Simulation summary

DFT-r2SCAN run on tetragonal Cd1 O3 Sr2 (I4/mmm) finished: lowest optical phonon at the zone centre (negative if imaginary) = 52.25 cm⁻¹
DFT-PBEsol run on tetragonal Ag1 Cd1 Cu1 Se4 Si1 (I4̄) finished: lowest optical phonon at the zone centre (negative if imaginary) = 32.49 cm⁻¹
DFT-PBEsol run on orthorhombic SrO₂ (strontium peroxide) (Cmcm), +1.5% uniaxial deformation along [001] finished: static dielectric constant = 7
AM05 run on orthorhombic Ba1 O3 (Aea2), at 5 GPa finished: calculated band gap = 2.7 eV
DFT-r2SCAN run on rhombohedral Ba2 La1 O6 Ru1 (R3̄), (0001) biaxial strain, ε = +0.75% (remark: not the ground state) finished: largest spin moment on one atom = 1.823 μB, energy relative to the unstrained cell = 1.053 meV/atom, mean in-plane stress, positive in tension = 1.435 GPa; vs experiment: unstrained Ba2 La1 O6 Ru1 (P-1): ordered moment = 1.96 μB (powder, for Ru, neutron diffraction)
DFT-PBEsol run on orthorhombic As₂S₅ (arsenic pentasulfide) (Fdd2) finished: formation energy = -0.1 eV per atom; vs experiment: As2S5 (phase not stated): formation enthalpy = -146 kJ/mol (298 K)
SevenNet-0+D3(BJ) (machine-learned potential) run on monoclinic Al3 Ga3 In1 P4 Sb3 (Cm), (001) biaxial strain, ε_∥ = +3%, ε_⊥ = 0 (remark: without LO-TO splitting) finished: highest zone-center phonon = 383 cm⁻¹
DFT-r2SCAN run on orthorhombic B2 Ir1 Mn2 (Cmmm) finished: density of states within about 0.2 eV of the Fermi level = 0.398 states/eV per atom, spin polarisation near the Fermi level = 26.98 %, largest spin moment on one atom = 3.077 μB
MGGAC run on trigonal Ga1 P1 Se1 Si1 (P3m1), lattice fixed to that of GaPSiS finished: calculated band gap = 1.1 eV
evGW@r²SCAN run on triclinic Br5 Ca2 Cl1 In1 Tl1 (P1) finished: calculated band gap = 6.0 eV
r²SCAN+D4 run on monoclinic ordered In₀.₂₅Al₀.₇₅As₀.₂₅Sb₀.₇₅ (Cm), (001) biaxial strain, ε = +2% finished: calculated smallest direct gap = 0.666 eV
PET-OMAD-S (machine-learned potential) run on orthorhombic Ag1 Cs1 Cu3 K3 (Pmm2) finished: volume = 33 Å³ per atom
DFT-PBEsol run on orthorhombic Hf2 Sc9 Zr1 (Immm) finished: formation energy = 0.1 eV per atom
PET-OMat-S+D3(BJ) (machine-learned potential) run on CuPt-type In₀.₅Al₀.₅P, (0001) biaxial strain, ε = -2% finished: energy relative to the unstrained cell = 8.744 meV/atom, mean in-plane stress, positive in tension = -3.216 GPa
SevenNet-0 (machine-learned potential) run on tetragonal Cs2 F1 O3 Sb1 (I4mm) finished: bulk modulus = 24 GPa
rMS-RPBEl run on orthorhombic Al1 Ge1 Pt2 (Pmc2₁) finished: formation energy = -0.8 eV per atom